First-principles data

Ta$_3$Ni$_4$B$_7$ [Cmcm] by DFT (PBE) → unit-cell parameter a 3.241 Å, b-axis lattice constant 18.26 Å, unit-cell parameter c 8.872 Å
TiIrO4 [Cmmm], -1% uniaxial strain along [001] by DFT (PBEsol) → average volume per atom 10 Å3/atom
Fe$_3$Co$_2$ [I4/mmm], under biaxial strain of +1.5% in the (001) plane by revPBE → calculated bandgap energy 0.0 eV
CdCl2, sheet, +3% uniaxial strain in its plane, at right angles to a shortest lattice vector, other dimensions held by DFT (PBE) → ionisation energy 8.0 eV
Tl$_3$NbSe$_4$ [I-43m] by HSEsol → calculated bandgap energy 2.8 eV
Si$_5$C$_3$ [Cm], under biaxial strain of -1.6% in the (001) plane by DFT (r2SCAN) → calculated bandgap energy 0.0 eV
MgZnSe2 [P3m1] by DFT (r2SCAN) → formation energy -1.1 eV atom⁻¹
OsPb [P2$_1$3] by PW91 (remark: doubtful: the gap is so narrow that the bands may be crossed or inverted) → calculated bandgap energy 0.1 eV
Tm12Mn5Sb [Immm] by DFT (PBE) → unit-cell parameter a 9.331 Å, b-axis lattice constant 9.486 Å, unit-cell parameter c 9.755 Å
CuSbSe$_2$ [P3m1] by DFT (PBEsol) → average volume per atom 25 Å3/atom
Tl$_2$CdSe$_2$O$_6$ [R-3m], fixed K$_2$CdSe$_2$O$_6$ cell by DFT (PBE) (remark: doubtful) → electron effective mass 0.79 mₑ
TiSi2-type TiGe$_2$ by DFT (r2SCAN) → DOS within ~0.2 eV of E$_F$ 0.335 states/eV per atom
Mg$_5$CuO$_6$ [Cmmm] by DFT (PBEsol) → net magnetization 0.0 μB per atom
Ca2CuSbO4 [P4/mmm], at 15 GPa by DFT (LDA) → DOS within ~0.2 eV of E$_F$ 0.172 states/eV per atom
ordered Cd$_{0.5}$Hg$_{0.5}$S [P3m1], [0001] axis strained uniaxially by -2% by Stillinger-Weber (force field) → average volume per atom 25 Å3/atom
ordered Ta$_{0.5}$Nb$_{0.5}$S$_{1.5}$Se$_{0.5}$ [P3m1] by PBE+D3(BJ) → average volume per atom 19 Å3/atom
FeSi [P63/mmc], started as wurtzite by DFT (PBEsol) → calculated bandgap energy 0.0 eV [experiment: FeSi (P213): band gap 0.06 eV (electrical transport)]
Ir$_5$CoAl$_6$ [Cmmm], [100] axis strained uniaxially by -2% by PET-OMat-S (machine-learned potential) → average volume per atom 13 Å3/atom
YAlO$_3$ [R-3c], starting from the R3c structure by MACE-MPA-0 (machine-learned potential) → formation energy -3.4 eV atom⁻¹ [experiment: YAlO3 (perovskite, Pnma): formation enthalpy -1813.4 kJ/mol (298 K)]
Zn$_3$In$_2$S$_6$ [P3m1], [1-100] axis strained uniaxially by +0.75% by r2SCAN+D3(BJ) → average lateral strain -0.235 %
La$_2$RuAlO$_6$ [P4/mmm] by DFT (PBE) (remark: doubtful: it includes the strain energy of another functional's geometry) → formation energy -2.6 eV atom⁻¹
LaIn2Sn [P4/mmm] by PET-MAD-S 1.6 (machine-learned potential) → min. optical phonon freq. at Γ (imag. as negative) 42.64 1/cm
ordered Hf$_{0.5}$Ti$_{0.5}$NbN$_2$ [P2/m] by r2SCAN+rVV10 → DOS within ~0.2 eV of E$_F$ 0.395 states/eV per atom
SnO, nanosheet, strained +1% along both in-plane axes by DFT (LDA) → mean nearest-neighbour (NN) spacing 2.116 Å, out-of-plane distance between the outermost atoms 2.673 Å, distance from oxygen to the closest atom in its first coordination shell 2.116 Å, longest O–X distance (X = first-shell neighbor) 2.159 Å